With PET-OMat-S (machine-learned potential), we obtain for ordered Si2.5Ge0.5C2 (Imm2, #44) a formation energy from the elements of 0.00 eV atom⁻¹.
Calculations on Ba2Au2Sn (Immm, #71) with r2SCAN+D3(BJ) yield a formation energy from the elements of -0.80 eV atom⁻¹.
With HSE06 hybrid DFT, we obtain for Cr4Ru8Be3Sn (Pm-3m, #221) (remark: doubtful: it includes the strain energy of another functional's geometry) a formation energy from the elements of -0.02 eV atom⁻¹.
Calculations on ordered In0.4Ga0.4Al0.2N (Cm, #8) with HSE06 hybrid DFT yield a formation energy from the elements of -0.44 eV atom⁻¹.
Calculations on YLu2Sc3Pd6 (Immm, #71) with r2SCAN meta-GGA yield a formation energy from the elements of -0.92 eV atom⁻¹.
With r2SCAN meta-GGA, we obtain for CdHg2Te3 (Cmc2_1, #36) a formation energy from the elements of -0.31 eV atom⁻¹.
With r2SCAN meta-GGA, we obtain for M-type LuTaO4 (C2/c) a formation energy from the elements of -3.55 eV atom⁻¹.
With HSE06 hybrid DFT, we obtain for YScIn2N4 (P2_1/m, #11) a formation energy from the elements of -0.82 eV atom⁻¹.
With RPA@r2SCAN, we obtain for A15 Nb3Pt a formation energy from the elements of -0.44 eV atom⁻¹.
Calculations on Ti5Co4Cu (P4/mmm, #123) with r2SCAN meta-GGA yield a formation energy from the elements of -0.35 eV atom⁻¹.
Calculations on Cd2Ge2PBiAs2 (C2, #5) with GGA-PBEsol yield a formation energy from the elements of 0.02 eV atom⁻¹.
With r2SCAN+D3(BJ)-ATM, we obtain for ZrSnS3Se (Pmn2_1, #31) a formation energy from the elements of -1.12 eV atom⁻¹.
Calculations on Au3Sn2Bi2 (C2/m, #12) with r2SCAN+SOC (remark: doubtful: it includes the strain energy of another functional's geometry) yield a formation energy from the elements of -0.06 eV atom⁻¹.
With PET-MAD-S 1.6 (machine-learned potential), we obtain for Nb3Zr3GeSi2 (P-62m, #189) a formation energy from the elements of -0.52 eV atom⁻¹.
Calculations on HfIrAl2 (Cmcm, #63) with r2SCAN meta-GGA yield a formation energy from the elements of -0.84 eV atom⁻¹.
Calculations on Sr3InAlSi2 (Imm2) with GGA-PBEsol yield a formation energy from the elements of -0.43 eV atom⁻¹.
Calculations on IrAu8 (I4/mmm, #139) with GGA-PBEsol yield a formation energy from the elements of 0.15 eV atom⁻¹.
With PET-OMat-S (machine-learned potential), we obtain for MnPd3Ga2 (P4/mmm, #123) a formation energy from the elements of -0.47 eV atom⁻¹.
With GGA-PBEsol, we obtain for CrN (chromium(III) nitride) (P6_3/mmc, #194) a formation energy from the elements of -0.76 eV atom⁻¹. In experiments on CrN (Fm-3m), the formation enthalpy is -121 kJ/mol (298 K).
With GGA-PBEsol, we obtain for Pd4Te (Fdd2, #43) a formation energy from the elements of -0.20 eV atom⁻¹.
Calculations on Sr2In2O5 (C2/m) with r2SCAN meta-GGA yield a formation energy from the elements of -2.32 eV atom⁻¹.
With r2SCAN meta-GGA, we obtain for Sc6InGaAl4N12 (Cm, #8) a formation energy from the elements of -1.50 eV atom⁻¹.
With r2SCAN meta-GGA, we obtain for Ca2RuCuO6 (R3) (remark: doubtful) a formation energy from the elements of -1.93 eV atom⁻¹.
With r2SCAN meta-GGA, we obtain for Zr5TaIr2 (P-4m2, #115) a formation energy from the elements of -0.47 eV atom⁻¹.
Calculations on AuCu2Zn (I4/mmm, #139) with r2SCAN-L (remark: doubtful: it includes the strain energy of another functional's geometry) yield a formation energy from the elements of -0.08 eV atom⁻¹.
Calculations on PtNb2Se6 (C2/m, #12) with BEEF-vdW (remark: doubtful: it includes the strain energy of another functional's geometry) yield a formation energy from the elements of -0.66 eV atom⁻¹.
Calculations on ordered Cu2HgSnSe0.5S0.5Te3 (Cm, #8) with r2SCAN meta-GGA yield a formation energy from the elements of -0.22 eV atom⁻¹.
With GGA-PBEsol, we obtain for AgInTe2 (P3m1) a formation energy from the elements of -0.16 eV atom⁻¹. In experiments on AgInTe2 (I-42d), the formation enthalpy is -115.1 kJ/mol (powder, 298 K, solid-state EMF at 420-489 K).
With GGA-PBEsol, we obtain for Cr3Au5 (Cmmm) (remark: not the ground state; doubtful: it relaxed to a cell whose proportions differ from the given one's by over 8%) a formation energy from the elements of 0.25 eV atom⁻¹.
With PET-OMAD-S (machine-learned potential), we obtain for Pd4MgAl3 (Im-3m, #229) a formation energy from the elements of -0.86 eV atom⁻¹.
With HSE06 hybrid DFT, we obtain for W2Cr (I4/mmm) (remark: doubtful: it includes the strain energy of another functional's geometry) a formation energy from the elements of 0.38 eV atom⁻¹.
Calculations on Ti5Co (P6_3/mmc, #194) with WC (remark: doubtful: it includes the strain energy of another functional's geometry) yield a formation energy from the elements of -0.10 eV atom⁻¹.